| formula | symmetry | case | functional | remark | result | observed |
|---|---|---|---|---|---|---|
| BaTe | - | (110) thin film, ca. 10 Å thick, outermost barium exchanged for strontium | DFT-PBEsol | - | EA 2.8 eV | - |
| FeTeS | Pmn21 | - | DFT-PBEsol | - | V/N 17 A^3/atom | - |
| Al2InGa9N12 | Cm | - | SevenNet-0 (machine-learned potential) | - | formation energy from the elements -0.6 eV/atom | - |
| Ge$_{3}$Sn$_{2}$SiN$_{8}$ | Pm | - | DFT-PBEsol | - | excess enthalpy over a mechanical mixture of Pm Ge$_{3}$Si$_{3}$N$_{8}$ and Pm Ge$_{3}$Sn$_{3}$N$_{8}$ 12.97 meV/atom | - |
| In$_{5}$P$_{3}$Sb$_{2}$ | I-4m2 | - | DFT-PBEsol | - | compression modulus 55 GPa | - |
| FeSi-type RuSi(001) surface | - | 7.1 Å thick film | DFT-PBE | - | average distance from each atom to its closest neighbor 2.430 angstrom; vertical distance between the film's topmost and bottommost nuclei 5.481 angstrom; shortest interatomic distance d$_{min}$ 2.419 angstrom | - |
| MoWO$_{6}$ | Amm2 | two-dimensional (2D) nanosheet, 1-layer-thick film | DFT (LDA) | doubtful: the gap is so narrow that the bands may be crossed or inverted | computed direct band gap 0.900 eV | - |
| Sn3SSe5 | P31m | sheet, 1 layer | DFT (LDA) | doubtful | VBM depth below vacuum 6.3 eV | - |
| C38-type AlMnGe | - | - | DFT-PBEsol | - | total magnetic moment per atom 0.6 μ_B/atom | saturation moment per atom = 0.567 μB (Cu2Sb type) |
| Zn$_{2}$GeSiN$_{4}$ | Pc | neutral Si on the Ge site, simulation box of 32 atoms | DFT-PBE | - | average outward relaxation of the first-neighbor shell around the defect -0.100 angstrom; maximum atomic displacement in the host lattice 0.108 angstrom | - |
| Si | I-43m | Ga substituting for Si (site 2 of 4), 1 in 46 | DFT (LDA) | - | computed largest energy gap near the Fermi level 1.061 eV; computed energy gap between occupied and unoccupied states 0.000 eV | undoped Si (diamond cubic, Fd-3m): band gap = 1.12 eV (300 K, absorptance spectroscopy with Tauc analysis) |
| Co$_{4}$NbTi | F-43m | Zr replacing Nb, 1 out of 4 | DFT-PBEsol | doubtful | total spin moment m$_{s}$ of the cell 3.79 μ_B; maximum atom-resolved spin moment 0.266 μ_B | - |
| rhombohedral WS$_{2}$ | - | two-dimensional (2D) nanosheet, 2-layer-thick film | SCAN | doubtful | EA 4.0 eV | - |
| scheelite-type HfGeO$_{4}$(001) surface | - | 7.9 Å thick film | HSE06@PBE | - | VBM depth below vacuum 8.9 eV | - |
| wurtzite GaP(11-20) surface | P6$_{3}$mc | 3.9 Å thick film | PBEsol+D3(BJ) | - | EA 3.9 eV | GaP (F-43m): electron affinity = 4 eV (300 K) |
| Sn$_{2}$Pb$_{4}$S$_{4}$TeSe | Amm2 | - | DFT (LDA) | - | hole effective mass m$_{h}$* harmonically averaged over directions 0.719 m_e | - |